Calculated properties

Formula & Symmetry & System & Method & Mean atomic volume [A^3/atom] & measured \\
\hline
ZnPbSn2O6 & Cm & - & GGA-PBE & 16.9 & - \\
Zr2Ba3Te7 & I4/mmm & - & PET-MAD-S 1.6 (machine-learned potential) & 37.7 & - \\
NbFeAs2Cl2 & P-6m2 & ferromagnetic & PBE+D3(BJ) & 17.9 & - \\
Nb5C2N3 & R-3m & - & GGA-PBEsol & 10.7 & - \\
Ti2CaSrO6 & P4/mmm & - & GGA-PBE & 12.0 & - \\
BaFe4Sb12 & Im-3 & - & SevenNet-0 (machine-learned potential) & 23.3 & - \\
Co2GeSi & P21 & - & DFT-LDA & 11.1 & - \\
sulfur (S) & P3_221 & [1-100] axis strained uniaxially by -3% & PET-MAD-S 1.6+D3(BJ) (machine-learned potential) & 24.8 & unstrained S (Fddd): volume = 25.78 Å³/atom (diffraction) \\
LiCuAl2 & P-3m1 & - & PET-MAD-S 1.6 (machine-learned potential) & 18.8 & - \\
Zn5S3Se2 & R3m & [1-100] axis strained uniaxially by -2% & GGA-PBE & 21.3 & - \\
MoW4NbC6 & P-6m2 & (0001)-plane biaxial strain: -1% & PET-MAD-S 1.6 (machine-learned potential) & 10.5 & - \\
Na6CTe & P-6m2 & - & GGA-PBEsol & 25.0 & - \\
PtVHfTe6 & P3m1 & (0001)-plane biaxial strain: -0.75% & PBE+D3(BJ) & 25.8 & - \\
PtHfRb4Br12 & P-3m1 & - & SevenNet-0 (machine-learned potential) & 36.9 & - \\
TiMoN2 & P4/mmm & - & RPBE & 10.1 & - \\
MgIn2GeO6 & P-6m2 & - & PET-OMat-S (machine-learned potential) & 12.3 & - \\
AsCoO3 & P4mm & at 6 GPa & GGA-PBEsol & 9.9 & - \\
Ni2PtPdSi4 & Pm & - & GGA-PBEsol & 13.3 & - \\
GeSiO4 & C2 & - & CHGNet 0.3.0 (machine-learned potential) & 16.9 & - \\
Al3Fe3S4O4 & R3m & - & PET-OMat-S (machine-learned potential) & 14.0 & - \\
In2AsSb & P-4m2 & - & PBEsol+D3(BJ)+SOC & 30.3 & - \\
CoFe7 & Im-3m & (001)-plane biaxial strain: -1.2% & PET-OMat-S (machine-learned potential) & 11.3 & - \\
Al3Ga2Sb5 & Imm2 & (100)-plane biaxial strain: -1.5% & GGA-PBEsol & 28.5 & - \\
Co9Pt2Mn & P-3m1 & - & SevenNet-l3i5 (machine-learned potential) & 11.6 & - \\